DFT results

Calculations on PdNiAg2 (Pmmm) (spins ferromagnetic) with PBEsol yield a net magnetic moment of 0.11 μB/atom.
With r2SCAN+rVV10, we obtain for V2TaNbO8 (Pm) (spins ferromagnetic) a net magnetic moment of 0.31 μB/atom.
With PBE+D3(BJ), we obtain for ZrReS4 (P-6m2) a net magnetic moment of 0.03 μB/atom.
Calculations on Mn5B2Si (I4/mcm) with LAK yield a net magnetic moment of 1.26 μB/atom. When it is measured, the saturation moment per atom is 0.7662 μB (polycrystal, 5 K, SQUID magnetometry).
Calculations on BaCaVO4 (I4mm) with LDA yield a net magnetic moment of 0.11 μB/atom.
With PBE, we obtain for KDyS2 (R-3m) a net magnetic moment of 1.25 μB/atom.
With PBE, we obtain for full-Heusler MnCo2Si (at 5 GPa) a net magnetic moment of 1.25 μB/atom. As measured, MnCo2Si (L2_1 Heusler, Fm-3m) at ambient pressure has a saturation moment per atom of 1.242 μB (5 K, SQUID magnetometry).
With PBE, we obtain for GdPtHgCd (F-43m) (+2.4% uniaxial strain along [111]) a net magnetic moment of 1.79 μB/atom.
With PBEsol, we obtain for Co (Fm-3m) a net magnetic moment of 1.60 μB/atom. In experiments on it, the saturation moment per atom is 1.7 μB (fcc, bulk phase value).
With LDA, we obtain for Mn3Fe3Sn2 (P-6m2) (+3% biaxial strain in the (0001) plane) (remark: doubtful: the cell may not be fully relaxed) a net magnetic moment of 2.05 μB/atom.
Calculations on TiZn2 (Fd-3m) with r2SCAN yield a net magnetic moment of 0.44 μB/atom.
Calculations on V2WMoS8 (P3m1) with r2SCAN+rVV10 yield a net magnetic moment of 0.16 μB/atom.